orthorhombic Ni₂GeSi (No. 31) by MACE-MPA-0 (machine-learned potential) -> incompressibility 148 GPa
hexagonal La₂O₃ (No. 164), -1% uniaxial strain parallel to [11̄00] by GGA-PBE -> average lateral strain 0.455 %
Hf3Co3GeSi2 (P-62m), on the lattice of Ti3Co3GeSi2 by GGA-PBE -> density of states within about 0.2 eV of the Fermi energy 0.598 states/eV per atom
orthorhombic SnTiBa₂O₆ (No. 25) by HSE06 hybrid DFT -> calculated E_g 3.64 eV
trigonal NbHf₂N₃ (No. 164) by GGA-PBEsol -> density of states within about 0.2 eV of the Fermi energy 0.315 states/eV per atom
rhombohedral TiZnCS (No. 160) by SevenNet-l3i5 (machine-learned potential) -> atomic volume 17.5 Å3/atom
K2NiF4-type ZrSr₂O₄, +0.5% uniaxial strain parallel to [110] by revPBE -> calculated lowest direct band-gap energy E_dir 3.387 eV
orthorhombic Si₅CGe₄ (No. 44) by GFN1-xTB (tight binding) -> atomic volume 20.1 Å3/atom
monoclinic TiZrN₂ (No. 12), -1.5% uniaxial strain parallel to [001] by vdW-DF-cx -> density of states within about 0.4 eV of the Fermi energy 0.385 states/eV per atom
tetragonal PdW (No. 123) by GGA-PBE -> Debye temperature (elastic) 354.0 K
monoclinic HgPtO₂ (No. 14) by SevenNet-0 (machine-learned potential) (remark: doubtful: it relaxed to a cell whose proportions differ from the given one's by over 8%) -> incompressibility 72 GPa
trigonal Li₃Na₃Sb₂ (No. 156), in the unit cell of Na₃Li₃As₂ by r2SCAN meta-GGA -> m_h* (harmonic average over directions) 0.480 mₑ
Mn2AuAl (P4/mmm), on the lattice of Mn2AuZn by DFT-LDA -> density of states within about 0.4 eV of the Fermi energy 0.707 states/eV per atom, largest atomic spin magnetic moment 3.043 μ_B
cubic NaI (No. 225) by PBE+D3 -> atomic volume 32.7 Å3/atom [observed: volume 33.90 Å³/atom (diffraction)]
monoclinic Al₃YO₆ (No. 6) by MACE-MPA-0 (machine-learned potential) -> G_VRH 52.60 GPa, modulus of elasticity (Hill average) 137.6 GPa, Poisson's ratio (Hill) 0.307, polycrystalline P-wave velocity 6.967 km s⁻¹, polycrystalline shear wave velocity 3.674 km s⁻¹, Debye temperature (elastic) 544.5 K
2H-SiGe, at 2 GPa by GW (G₀W₀@PBEsol) -> calculated E_g 0.84 eV [observed: Si0.5Ge0.5 (alloy, amorphous): optical gap 1.45 eV (film, hydrogenated a-Si,Ge:H, about 50 at.% Ge, glow discharge, Tauc plot)]
Sn2Ge2S4TeSe3, sheet, +0.8% biaxial strain in its plane by GGA-PBEsol (remark: doubtful: the k-mesh, or the interpolation on it, may be too coarse) -> d_min(Ge–first shell) 2.482 Å
trigonal Al₂GaAs₃ (No. 156), (112̄0) plane strained biaxially by -2% by r2SCAN meta-GGA -> E_strain 9.663 meV/atom, mean in-plane stress σ_∥ (positive = tensile) -3.376 GPa
W₃S₄Se₂, freestanding sheet by GGA-PBE (remark: doubtful) -> valence band maximum below the vacuum level 5.21 eV
monoclinic Zn₅CdO₆ (No. 8), (100) plane strained biaxially by +1.2% by DFT-LDA -> mean in-plane stress σ_∥ (positive = tensile) 2.647 GPa
Hf4CN2 (Cmme), at 5 GPa by r2SCAN meta-GGA -> longest Hf–X distance (X = first-shell neighbor) 2.270 Å, volume change -2.040 %
NiHfO3 (R-3), spins ferromagnetic by PBE+U -> total magnetic moment per atom 0.40 μB per atom
trigonal CuNiCo (No. 156) by SevenNet-0 (machine-learned potential) -> atomic volume 11.3 Å3/atom
monoclinic NiPt₂CoSi₄ (No. 6), (001) plane strained biaxially by +4.5% by DFT-LDA -> calculated E_g 0.00 eV
cubic TaMg₂ScO₆ (No. 225) by MACE-MPA-0 (machine-learned potential) -> atomic volume 13.0 Å3/atom
hexagonal ReSTe (No. 187) by PBE+D3(BJ) -> total magnetic moment per atom 0.08 μB per atom
trigonal ZnCdSSe (No. 156) by GGA-PBEsol -> mass per unit volume 5.082 g cm⁻³, mean nearest-neighbour (NN) spacing 2.438 Å, length of lattice vector a 4.049 Å, lattice parameter c 13.29 Å, mean bond length between the Cd site and its 4 nearest neighbours 2.525 Å
tetragonal AlGaNi₆ (No. 123) by AM05 -> total magnetic moment per atom 0.15 μB per atom
hexagonal BAs (No. 194) by DFT-LDA -> lowest optical phonon frequency at Γ (imaginary shown as negative) 22.45 1/cm
monoclinic Ti₂Ta₄N₃ (No. 12) by DFT-LDA -> density of states within about 0.2 eV of the Fermi energy 0.319 states/eV per atom
rhombohedral Al₄C₃, (0001) plane strained biaxially by +3% by PET-MAD-S 1.6+D3(BJ) (machine-learned potential) (remark: without LO-TO splitting) -> highest phonon wavenumber at q = 0 (without LO–TO splitting) 885 1/cm [observed: Al4C3 (R-3m): highest zone-centre phonon 864 cm⁻¹ (the highest of six Raman-active modes, at room temperature, by Raman spectroscopy, on a powder)]
monoclinic Al₃CuCo₂ (No. 12), (001) plane strained biaxially by -3.6% by GGA-PBE -> total magnetic moment per atom 0.16 μB per atom